Crystal; Symmetry; Case; Functional; Result; measured
2H-aluminum monophosphide; -; -; BLYP; volume 22 Å³/atom; -
RbAgCl₂; #164; -; r2SCAN; volume 27 Å³/atom; -
GaAl₃S₄; #121; -; PBEsol; volume 20 Å³/atom; -
SnGeSi₄N₈; #6; (001) biaxial strain, ε_∥ = +3%, ε_⊥ = 0; GFN1-xTB (tight binding); "energy relative to the unstrained cell 21.46 meV/atom; mean in-plane stress, positive in tension 9.296 GPa"; -
CdSn₂GeO₄; #8; -; rev-vdW-DF2; electron effective mass 0.58 m_e; -
MgZnSe₂; #156; -; PBE; volume 25 Å³/atom; -
Sc₂TaNbO₈; #3; -; PBEsol; bulk modulus 179 GPa; -
Al₅NP₃As; #44; -; GFN1-xTB (tight binding); bulk modulus 72 GPa; -
scandium orthoniobate; #115; 8 GPa; SCAN; volume 10 Å³/atom; -
Hg₅S₄Se; #160; -; Stillinger-Weber (force field); "shear modulus (Hill average) 22.96 GPa; Young's modulus (Hill average) 61.60 GPa; elastic constant C11 98.53 GPa; elastic constant C12 49.86 GPa; elastic constant C13 46.09 GPa; elastic constant C33 101.7 GPa"; -
AlBNAs; R3m; -; PBEsol; volume 12 Å³/atom; -
lithium niobite; #194; (112̄0) in-plane biaxial strain of +2%; PBEsol; volume 10 Å³/atom; unstrained LiNbO2 (P63/mmc): volume = 9.66 Å³/atom (diffraction)